SevenNet-0 (machine-learned potential) gives SnGeO2S2 (Cmmm) a volume of 16 Å³ per atom.
DFT-PBEsol predicts that Nb2TaCN2 (P3m1) has a volume of 11 Å³ per atom.
DFT-PBEsol predicts that cubic perovskite cadmium zirconate has a volume of 14 Å³ per atom.
DFT-PBEsol predicts that CdZn3O4 (Pm) has a volume of 13 Å³ per atom.
DFT-PBEsol predicts that ZrVN2 (R-3m) (at 2 GPa) has a volume of 10 Å³ per atom.
r2SCAN+rVV10 gives CsLiAg2Cl6 (I-4m2) (at 1.5 GPa) a volume of 25 Å³ per atom.
PET-OMat-S (machine-learned potential) gives LiAg3 (P63/mmc) (+2% biaxial strain in the (0001) plane) a volume of 17 Å³ per atom.
Experiment gives ZrGeO4 (I41/a) a volume of 10.41 Å³/atom (diffraction). rigid-ion Morse (force field) gives zirconium orthogermanate (Cmmm) a volume of 11 Å³ per atom.
DFT-PBEsol predicts that HfVO4 (Pc) (+0.75% biaxial strain in the (010) plane) has a volume of 10 Å³ per atom.
As measured, unstrained BaTiO3 (Pm-3m) has a volume of 12.86 Å³/atom (diffraction). rigid-ion Morse (force field) gives cubic BaTiO3 (Pm-3m) (-0.75% biaxial strain in the (110) plane) a volume of 13 Å³ per atom.
DFT-PBE predicts that MgRuP2 (R3m) has a volume of 21 Å³ per atom.
PET-MAD-S 1.6 (machine-learned potential) predicts that Sc2AlBN4 (Cm) has a volume of 11 Å³ per atom.
PET-OMat-S (machine-learned potential) predicts that TaV2N3 (P-6m2) has a volume of 9 Å³ per atom.
MACE-MPA-0+D3(BJ) (machine-learned potential) predicts that Mg2ZnCl6 (C2/m) (+1% biaxial strain in the (001) plane) has a volume of 22 Å³ per atom.
As measured, ScTe (P63/mmc) has a volume of 24.71 Å³/atom (293 K, diffraction). DFT-PBEsol predicts that ScTe (Fm-3m) has a volume of 24 Å³ per atom.
MACE-MPA-0 (machine-learned potential) gives Li2MnCoAs2 (P-4m2) (-2.4% biaxial strain in the (001) plane) a volume of 15 Å³ per atom.